First-principles data

KBaPS4 (Pnma), (101) surface
functional: r²SCAN
surface energy: 0.2 J m-2

Mo$_5$B$_6$(111) surface (Cmmm, no. 65)
functional: r²SCAN
workfunction: 4.8 eV

Bi4MnFe3O12 (P1)
functional: G0W0 from HSE06
exchange splitting of the conduction band minimum from G0W0 on top of HSE06: 0.47 eV
bandgap from single-shot GW on top of HSE06: 3.02 eV
valence band edge spin splitting (HSE06+G0W0): 0.45 eV

cubic antiperovskite lithium oxychloride(210) surface
functional: r²SCAN
surface energy: 0.7 J m-2

Sr$_2$Cu$_2$CoO$_2$S$_2$ (I4/mmm, no. 139)
functional: HSEsol
atomic volume: 15 Å3/atom
experiment: volume 15.68 Å³/atom (diffraction)

TiSnSb (Fddd, no. 70)
functional: r²SCAN
mass per unit volume: 7.31 g/cc
cohesive energy per atom: 3.83 eV atom⁻¹
D(E$_F$): 0.52 per eV per atom

Mn$_2$Ga$_3$ (P$\bar{3}$m1, no. 164)
functional: r²SCAN
bulk modulus: 78 GPa

Sc$_4$SbS$_3$ (P6$_3$/mmc, no. 194)
functional: r2SCAN, from the Fermi surface
average unscreened plasma frequency: 3.43 eV

Na$_2$MoF$_6$ (P$\bar{3}$1m, no. 162)
functional: r2SCAN+U
atomic volume: 13 Å3/atom

Mg$_2$AlCr$_3$S$_8$ (R$\bar{3}$m, no. 166)
functional: HSE
computed band gap: 2.8 eV

TlSeS (C2/c)
functional: r2SCAN+rVV10
mass per unit volume: 6.31 g/cc
formation energy ΔE$_{cp}$ relative to the most competing phases: 55 meV/atom
cohesive energy per atom: 2.88 eV atom⁻¹

Sr10MnRu4O20 (I4/mmm)
functional: r²SCAN
heat of formation: -2.4 eV atom⁻¹

cubic lutetia
functional: r²SCAN
net spin moment: 0.0 μ_B/atom

LaMgNi$_4$(100) surface (F$\bar{4}$3m, no. 216), treated as non-magnetic
functional: r2SCAN+rVV10
workfunction: 3.9 eV

RbBr$_4$ (P1, no. 1)
functional: r2SCAN+rVV10
heat of formation: -0.8 eV atom⁻¹

FeVTe$_3$ (P2$_1$/m, no. 11)
functional: r2SCAN+rVV10
stabilization energy of the most stable spin configuration found, collinear or not, relative to the trial's own configuration: 0.0 meV per magnetic atom
non-collinear energy gain ΔE at fixed cell and atomic positions: 0.0 meV per magnetic atom
E(lowest collinear) − E(noncollinear): 0.0 meV per magnetic atom
stabilisation energy of non-coplanar magnetic order with respect to the lowest-energy planar or collinear order: 0.0 meV per magnetic atom
magnetisation μ₀M with spins free to rotate: 0.00 T
resultant moment per magnetic site with spin orientations relaxed: 0.00 μ_B

ordered Mg$_{0.4}$Cd$_{0.6}$Te$_{0.2}$S$_{0.8}$ (Cmc2$_1$, no. 36)
functional: r²SCAN
mass per unit volume: 4.12 g/cc
formation energy ΔE$_{cp}$ relative to the most competing phases: 33 meV/atom
cohesive energy per atom: 3.15 eV atom⁻¹

CdZn2O3 (Cc)
functional: HSE
computed E$_g$^dir: 1.73 eV
mass per unit volume: 6.09 g/cc
formation energy ΔE$_{cp}$ relative to the most competing phases: 31 meV/atom

SrSiO3 (Pm-3m)
functional: TASK
computed min. direct gap minus E$_g$ (TASK mGGA): 0.74 eV

AgTe$_5$ (Cmcm, no. 63)
functional: r²SCAN
atomic volume: 30 Å3/atom

ordered Sb$_2$Se$_{2.25}$S$_{0.75}$ (P$\bar{1}$, no. 2)
functional: HSE06, with r2SCAN's spin-orbit correction
computed absorber band gap in the cell: 1.42 eV

TiGeO$_4$ (I4$_1$md, no. 109), temperature: 300, carriers: electrons, doping: 19
functional: r²SCAN
electron drift mobility along the second-best axis at T = 300 K from AMSET: 14 cm2/V·s
relative contribution of polar optical phonons to electron scattering in the pure crystal at 300 K: 98 %
intrinsic electron–polar-phonon scattering rate at 300 K: 55.5 per ps
electron mobility at n = 10¹⁹ cm⁻³ and 300 K (AMSET): 31 cm2/V·s
electron conductivity σ$_n$ at 300 K (10¹⁹ electrons/cm³, AMSET): 49 S/cm
AMSET-calculated best-axis power factor (PF) at 300 K, maximized over electron concentration: 12.5 μW/(cm K²)

Ti$_2$VO$_4$ (Fdd2, no. 43)
functional: HSEsol
heat of formation: -3.0 eV atom⁻¹

GdZnGaGe$_2$(10$\bar{1}$3) surface (P3m1, no. 156)
functional: r²SCAN
surface energy: 0.9 J m-2